Calculated properties

Al3Sc2In2N7 (I4/mmm), +0.75% biaxial strain in the (001) plane
functional: r2SCAN
atomic volume: 10.7 Å3/atom

BaBi2 (Fd-3m)
functional: r2SCAN+SOC
atomic volume: 37.0 Å3/atom

Fe3CoPdNi (P4mm)
functional: EAM (force field)
remark: doubtful: it relaxed to a cell whose proportions differ from the given one's by over 8%
atomic volume: 12.0 Å3/atom

VWZn (P3m1), +1% equibiaxial strain in (11-20)
functional: r2SCAN
atomic volume: 14.5 Å3/atom

NbNi5 (F-43m), at p = 6 GPa
functional: MACE-MPA-0 (machine-learned potential)
atomic volume: 11.8 Å3/atom

Al5Cd (Pmma)
functional: r2SCAN+SOC
atomic volume: 17.4 Å3/atom

TaWIrPt5 (Amm2)
functional: r2SCAN+rVV10
atomic volume: 15.2 Å3/atom

Sr4Ru2CoNiSi4 (C2)
functional: r2SCAN+rVV10
atomic volume: 23.7 Å3/atom

Re5Ag3 (Cmm2)
functional: r2SCAN
atomic volume: 15.7 Å3/atom

Pb2Hg2SSe3 (Cm)
functional: PBEsol
atomic volume: 25.5 Å3/atom

NiIn2SnO6 (R3)
functional: HSE06
atomic volume: 11.8 Å3/atom

AgCu2GaS4 (Pmn21)
functional: PBEsol
atomic volume: 18.8 Å3/atom

InGa2Al3As6 (R3)
functional: PET-MAD-S 1.6+D3(BJ) (machine-learned potential)
atomic volume: 23.4 Å3/atom

PtPdHgIn (Pmmm), at p = 4 GPa
functional: SevenNet-l3i5 (machine-learned potential)
atomic volume: 17.6 Å3/atom

CoCu2Al2 (I4/mmm)
functional: EAM (force field)
atomic volume: 13.7 Å3/atom

BaSr3O3 (R3m)
functional: r2SCAN
atomic volume: 27.8 Å3/atom

CoNi4Cu2 (C2/m)
functional: PBEsol
atomic volume: 10.6 Å3/atom

Ag2ZnSnS2Te2 (Fmm2)
functional: PBEsol
atomic volume: 26.3 Å3/atom

antifluorite Rb2O, at p = 0.5 GPa
functional: MACE-MPA-0 (machine-learned potential)
atomic volume: 26.1 Å3/atom
experiment: Rb2O (Fm-3m) at ambient pressure: volume = 25.52 Å³/atom (diffraction)

NaCl-type SrO
functional: optB88-vdW
atomic volume: 17.2 Å3/atom
experiment: volume = 17.01 Å³/atom (diffraction)

WAs (Cmcm), +3% equibiaxial strain in (001)
functional: r2SCAN
atomic volume: 16.2 Å3/atom

YC (Cmcm)
functional: HISS
atomic volume: 16.0 Å3/atom

C6H8N10O10 (P-1), +0.8% equibiaxial strain in (010)
functional: HSE06+D3
atomic volume: 10.2 Å3/atom
experiment: unstrained C6H8N10O10 (P-1): volume = 10.11 Å³/atom (173 K, diffraction)

KAgCrO4 (I-4)
functional: PET-MAD-S 1.6 (machine-learned potential)
remark: doubtful: it relaxed to a cell whose proportions differ from the given one's by over 8%
atomic volume: 19.7 Å3/atom

NaMgSb (P4/nmm), under uniaxial strain of -1% in the [110] direction
functional: PET-OMAD-S+D3(BJ) (machine-learned potential)
atomic volume: 25.1 Å3/atom
experiment: unstrained NaMgSb (P4/nmm): volume = 27.57 Å³/atom (diffraction)

NdBiTe (P4/nmm)
functional: PBEsol
remark: doubtful: the run may have ended in a false, metastable or unconverged electronic or spin state
atomic volume: 29.7 Å3/atom

A15 V3Pd, under uniaxial strain of +1% in the [111] direction
functional: r2SCAN
atomic volume: 13.7 Å3/atom
experiment: unstrained V3Pd (Pm-3n): volume = 14.07 Å³/atom (diffraction)

Kr (Im-3m), at p = 1 GPa
functional: LDA
atomic volume: 34.7 Å3/atom

BiSbSe3 (P21/m)
functional: PBEsol
atomic volume: 29.3 Å3/atom

Ba2LuBiO6 (C2/m)
functional: BEEF-vdW
atomic volume: 16.1 Å3/atom

FeS (P-6m2)
functional: r2SCAN
remark: not the ground state; doubtful
atomic volume: 15.2 Å3/atom
experiment: FeS (P-62c): volume = 15.10 Å³/atom (diffraction)

Gd4MnFe3Si4 (I-42m)
functional: PBEsol
atomic volume: 17.5 Å3/atom